DFT results

Q: What does DFT-PBEsol give for tetragonal TiV3Co8 (space group P-4m2)?
A: The cell volume per atom is 11.2 Å3/atom.

Q: What does DFT-PBEsol give for monoclinic BiMnO3 (space group C2/c) (no spin)?
A: The cell volume per atom is 10.9 Å3/atom.

Task: estimate the PET-MAD-S 1.6 (machine-learned potential) result for Ag2O (space group R-3m) (+1.2% biaxial strain in the (0001) plane).
Answer: cell volume per atom 14.3 Å3/atom
Experimentally, unstrained Ag2O (Pn-3m) has a volume of 17.98 Å³/atom (diffraction).

Q: What does rev-vdW-DF2 give for triclinic Li2IrBr2Cl4 (space group P-1) (+2% biaxial strain in the (001) plane)?
A: The cell volume per atom is 22.3 Å3/atom.